Calculated properties

We ran DFT (LDA) on orthorhombic C4Ta3W [Amm2] and found that its volume is 13.3 A^3/atom.
In the lab, unstrained Mo (Im-3m) shows a band gap of 0 eV (a metal, no gap). We ran DFT-HSE06 on cubic Mo [Im-3m] (-3% uniaxial strain parallel to [001]) and found that its theoretical VBM–CBM gap is 0.00 eV.
Experimentally, GaN (P63mc) at ambient pressure has a volume of 11.52 Å³/atom (diffraction). When cubic GaN (12 GPa) is calculated with DFT-PBEsol, the volume is 10.7 A^3/atom.
When tetragonal Al4CuTi [I4/mmm] is calculated with EAM (force field), the volume is 20.0 A^3/atom.
When monoclinic F8SiSr2 [C2/m] is calculated with DFT-r2SCAN, the formation enthalpy is -3.89 eV atom⁻¹.
When cubic GaNbRu2 [Fm-3m] (lattice parameters set to VRu2Ga values) is calculated with DFT-r2SCAN, the lowest optical-branch frequency at the BZ center (negative for an imaginary mode) is 234.7 cm^-1.
When tetragonal CoCrPd2 [P4/mmm] is calculated with MS-PBEl, the magnetic moment is 1.32 μB/atom.
We ran PET-OMat-S (machine-learned potential) on tetragonal Al2CrZn [I-4m2] and found that its volume is 13.8 A^3/atom.
When orthorhombic ordered Hf0.5Zr0.5O2 [Pmn21] (+3% uniaxial strain parallel to [100]) is calculated with rev-vdW-DF2, the theoretical lowest direct bandgap is 3.435 eV.
When CoSn [P63/mmc] is calculated with PBEsol+DMFT, the largest long-lived d-shell local moment in the paramagnetic state is 0.262 μB, the maximum equal-time d-shell moment is 1.390 μB and the QP mass enhancement is 1.501.
When orthorhombic AsOS2Sb [Cmc21] is calculated with rVV10, the m_e* is 0.33 m0.
We ran DFT-HSE06 on Ga3AlN4 [R3m] (-1.6% uniaxial strain along [11-20]) and found that its lowest optical-branch frequency at the BZ center (negative for an imaginary mode) is 106.2 cm^-1.
When trigonal HgMg3Te6Zn2 [P3m1] is calculated with PET-OMat-S+D3(BJ) (machine-learned potential) (remark: without LO-TO splitting), the highest phonon wavenumber at q = 0 (without LO–TO splitting) is 287 cm^-1.
When orthorhombic Al3PtRu2 [Cmmm] (1.5 GPa) is calculated with DFT-HSE06, the lowest optical-branch frequency at the BZ center (negative for an imaginary mode) is 114.5 cm^-1.
When MgCd2Hg2S5 [Imm2] is calculated with DFT-PBEsol, the m_e* is 0.09 m0.
We ran MN15 on orthorhombic BaPb3Se4 [Cmmm] and found that its theoretical lowest direct bandgap is 2.518 eV.